orthorhombic zinc germanium nitride by PET-MAD-S 1.6+D3(BJ) (machine-learned potential) -> mean atomic volume 11 Å³ per atom [lab value: volume = 11.40 Å³/atom (diffraction)]
In2Ga6P6AsSb [Cm] by AM05 -> mean atomic volume 23 Å³ per atom
zinc-blende ZnS [F-43m] by rev-vdW-DF2 -> mean atomic volume 20 Å³ per atom [lab value: volume = 20.51 Å³/atom (diffraction)]
HfTi2ZrO8 [P422] by r2SCAN -> mean atomic volume 10 Å³ per atom
WPt [Pmma] by EAM (force field) -> mean atomic volume 17 Å³ per atom
Hf2TiCo3Ge2Si [Pm] by PBEsol -> mean atomic volume 14 Å³ per atom
Mg3SSe2 [P-3m1] by r2SCAN -> mean atomic volume 19 Å³ per atom
Sc2InGaO6 [R3] by PBEsol -> mean atomic volume 11 Å³ per atom